Calculated properties

When K2CdSe2O6 (R-3m) is measured, the band gap is 4.77 eV (powder, UV-vis diffuse reflectance). At the HSE06@PBE level, K2CdSe2O6 (space group R-3m) shows a computed band gap of 5.64 eV.
At the PBE level, Ru7Co (space group P4/mmm, No. 123) (ε = +1.6% along [001], all other strain components zero) shows a computed band gap of 0.00 eV.
At the PBE level, Cr3AgN (space group P-4m2, No. 115) shows a computed band gap of 0.00 eV.
According to PBE0@PBE, RbBSe3 (space group P2_1/c, No. 14) (+0.8% equibiaxial strain in (100)) has a computed band gap of 3.26 eV.
Experiment gives MgAl2S4 (Pnma) a band gap of 4.33 eV (single crystal, 13 K, optical absorption). According to r²SCAN, spinel magnesium thioaluminate has a computed band gap of 3.00 eV.
Experimentally, Cu2InGaTe4 (alloy, I-42d) has a band gap of 1.27 eV (film, optical absorption). According to PBE0, Cu2InGaTe4 (space group I-4) (+3% uniaxial strain along [001], other dimensions held) has a computed band gap of 1.58 eV.
When La2O3 (C-form, Ia-3) is measured, the optical gap is 5.6 eV (film, onset of strong absorption, UV absorption edge). According to r²SCAN+D3(BJ), bixbyite lanthanum(III) oxide (+0.8% equibiaxial strain in (111)) has a computed band gap of 3.88 eV.
At the PBE+D3(BJ) level, NbWS2Te2 (space group P3m1, No. 156) (+0.8% [1-100] uniaxial strain) shows a computed band gap of 0.00 eV.